PET-MAD-S 1.6+D3(BJ) (machine-learned potential) gives Ga3PAs2 [P63mc] a volume of 21.6 Å³ per atom.

GGA-PBE predicts that InAlO3 [R3c, rhombohedral] has a volume of 10.5 Å³ per atom.

r2SCAN+D3(BJ) predicts that cubic perovskite rubidium zinc fluoride has a volume of 13.7 Å³ per atom. When RbZnF3 (P63/mmc) is measured, the volume is 14.50 Å³/atom (diffraction).

GFN1-xTB (tight binding) predicts that ordered Mo0.25W0.75Se3 [P4, tetragonal] has a volume of 26.1 Å³ per atom.

GGA-PBE gives B1 hafnium mononitride a volume of 11.8 Å³ per atom. In experiments on it, the volume is 11.53 Å³/atom (diffraction).

r2SCAN+D3(BJ) predicts that cubic barium tin oxide [Pm-3m, cubic] has a volume of 14.0 Å³ per atom. As measured, BaSnO3 (Pm-3m) has a volume of 13.87 Å³/atom (diffraction).

MACE-MPA-0 (machine-learned potential) gives In3Sb2As [Cmc21, orthorhombic] a volume of 33.8 Å³ per atom.

PET-MAD-S 1.6+D3(BJ) (machine-learned potential) predicts that InBr3 [C2/m] has a volume of 31.1 Å³ per atom. As measured, it has a volume of 30.33 Å³/atom (diffraction).

r²SCAN gives B2 rhodium aluminide [Pm-3m, cubic] a volume of 13.2 Å³ per atom.

GGA-PBEsol predicts that MnFe2Co2 [Immm, orthorhombic] (remark: doubtful) has a volume of 10.4 Å³ per atom.

MACE-MPA-0 (machine-learned potential) predicts that AlGa5N6 [P31m, trigonal] has a volume of 11.5 Å³ per atom.

GGA-PBEsol gives ordered Ge0.2Si0.8C [R3m, rhombohedral] a volume of 10.7 Å³ per atom.